First-principles data

LiRhGa2 [Fm-3m] by PBEsol -> V/N 13.4 Å3/atom [observed: volume = 13.55 Å³/atom (diffraction)]
cubic Li3Bi [Fm-3m] by HSE06@PBE -> calculated lowest direct bandgap 1.657 eV
rock-salt ZrN [Fm-3m], +1.2% biaxial strain in the (001) plane by PBE -> basal-plane resistivity scaling figure of merit (ρ0λ) 6.971 10⁻¹⁶ Ω m², ρ × λ parallel to the c axis 6.673 10⁻¹⁶ Ω m², E(ε) − E(0) 5.843 meV per atom, average in-plane stress (tensile positive) 6.407 GPa
rock-salt ScAs, +2.4% biaxial strain parallel to (001) by PBEsol (remark: without LO-TO splitting) -> top zone-centre optical mode 258 cm⁻¹